{"compound": "C2N2Se2", "space_group": "P212121", "method": "HSE06+D3(BJ)", "calculated direct band gap [eV]": 3.423}
{"compound": "Hf3V4N7", "space_group": "C2/m", "method": "r²SCAN+SOC", "mean atomic volume [Å^3/atom]": 10}
{"compound": "TaNbWRu3", "space_group": "P4mm", "method": "PET-MAD-S 1.6 (machine-learned potential)", "Hill-averaged shear modulus GH [GPa]": 44.04, "VRH Young's modulus [GPa]": 123.6, "second-order elastic constant C11 [GPa]": 332.3, "second-order elastic constant C12 [GPa]": 106.9, "second-order elastic constant C13 [GPa]": 187.9, "second-order elastic constant C33 [GPa]": 290.1}
{"compound": "Ta3N5", "space_group": "Cmcm", "system": "+3% uniaxial strain along [100]", "method": "DFT-r2SCAN", "harmonic average of the effective mass of holes over crystal directions [m_0]": 0.590, "strain energy [meV atom⁻¹]": 9.767, "uniaxial stress σ (positive in tension) [GPa]": 8.443}
{"compound": "GaVO4", "space_group": "P2/c", "method": "DFT-r2SCAN", "electron effective mass m* [m_0]": 1.72}
{"compound": "Cu2ZnSiS2Se2", "space_group": "Fmm2", "system": "at 12 GPa", "method": "DFT-PBEsol", "calculated band gap [eV]": 1.2}
{"compound": "SnSeO", "space_group": "P31", "method": "DFT-PBEsol", "electron effective mass m* [m_0]": 0.23}
{"compound": "NpIr2Si2", "space_group": "P4/nmm", "system": "uniaxial strain ε = +1.5% along [001]", "method": "DFT-PBEsol", "remark": "not the ground state", "cell length a [Å]": 4.060, "lattice parameter c [Å]": 9.959, "ρ_calc [g cm⁻³]": 13.71, "nearest-neighbor distance averaged over all atoms [Å]": 2.531, "shortest center-to-vertex distance in the Np coordination polyhedron [Å]": 3.083, "largest Np–ligand distance in the first coordination shell [Å]": 3.264}
{"compound": "Ti2Ir3CuSi4", "space_group": "P-4m2", "method": "DFT-HSE06", "second-order elastic constant C33 [GPa]": 357.0, "second-order elastic constant C44 [GPa]": 58.47, "Poisson's ratio νH in the Hill approximation": 0.360}
{"compound": "SrCd3Au4", "space_group": "P3m1", "method": "DFT-r2SCAN", "electronic DOS in a window of about ±0.2 eV centered on the Fermi energy [states/eV per atom]": 0.373}
{"compound": "AuSn2", "space_group": "Pbca", "method": "DFT-PBEsol", "mean atomic volume [Å^3/atom]": 24, "experimental value": "volume 23.88 Å³/atom (diffraction)"}
{"compound": "Co7Al", "space_group": "Fm-3m", "method": "DFT-PBEsol", "cell length a [Å]": 6.973, "ρ_calc [g cm⁻³]": 8.610, "nearest-neighbor distance averaged over all atoms [Å]": 2.465, "shortest center-to-vertex distance in the Al coordination polyhedron [Å]": 2.465, "largest Al–ligand distance in the first coordination shell [Å]": 2.465}
{"compound": "Sc4PtCo2Ga", "space_group": "R-3m", "method": "DFT-HSE06", "calculated band gap [eV]": 0.0}
{"compound": "SiO2", "space_group": "Ama2", "system": "under 12 GPa pressure", "method": "DFT-HSE06", "cell length a [Å]": 7.797, "unit-cell edge length b [Å]": 8.252, "lattice parameter c [Å]": 4.383, "ρ_calc [g cm⁻³]": 2.831, "nearest-neighbor distance averaged over all atoms [Å]": 1.600, "shortest center-to-vertex distance in the O coordination polyhedron [Å]": 1.598, "experimental value": "SiO2 (α) at ambient pressure: density 2.6 g/cm³"}
{"compound": "V2CrGaO6", "space_group": "R3", "method": "HSE12s", "max. atomic spin moment ms [Bohr magnetons]": 2.838}
{"compound": "1T-NbTe2", "system": "uniaxial strain ε = -2.4% along [11-20]", "method": "r²SCAN+D3(BJ)", "mean atomic volume [Å^3/atom]": 27, "experimental value": "unstrained NbTe2 (C2/m): volume 26.20 Å³/atom (diffraction)"}
{"compound": "Mg2SnCdSe4", "space_group": "C2/m", "method": "B3LYP", "calculated band gap [eV]": 1.2}
{"compound": "Pb4S2SeTe", "space_group": "I-42m", "system": "on the lattice of Hg4S2SeTe", "method": "DFT-HSE06", "calculated band gap [eV]": 0.0}
{"compound": "BaSiCl6", "space_group": "Fm-3m", "method": "DFT-r2SCAN", "calculated direct band gap [eV]": 3.526}
{"compound": "BiTe", "space_group": "Fm-3m", "system": "+0.75% biaxial strain in the (001) plane", "method": "DFT-r2SCAN", "electronic DOS in a window of about ±0.2 eV centered on the Fermi energy [states/eV per atom]": 0.790, "average band velocity magnitude at EF [10⁵ m/s]": 11.85, "strain energy [meV atom⁻¹]": 1.469, "average in-plane stress (σxx + σyy)/2 (tensile > 0) [GPa]": 0.908}
{"compound": "Ta2MnS2Se4", "space_group": "P3m1", "system": "no spin", "method": "r²SCAN+rVV10", "electronic DOS in a window of about ±0.4 eV centered on the Fermi energy [states/eV per atom]": 0.710}
{"compound": "KAg2PCl6", "space_group": "R3", "system": "(0001) in-plane biaxial strain of +3%", "method": "DFT-HSE06", "out-of-plane strain normal to (0001) [%]": -4.036}
{"compound": "Mg4SnSiO8", "space_group": "P3m1", "system": "-1% uniaxial strain along [1-100]", "method": "DFT-r2SCAN", "electron effective mass m* [m_0]": 0.45}
{"compound": "TiFe2Cd", "space_group": "P4/mmm", "method": "r²SCAN+rVV10", "remark": "doubtful", "electronic DOS in a window of about ±0.2 eV centered on the Fermi energy [states/eV per atom]": 0.891, "average band velocity magnitude at EF [10⁵ m/s]": 2.835, "spin polarization near the Fermi level [%]": -45.72, "max. atomic spin moment ms [Bohr magnetons]": 2.706}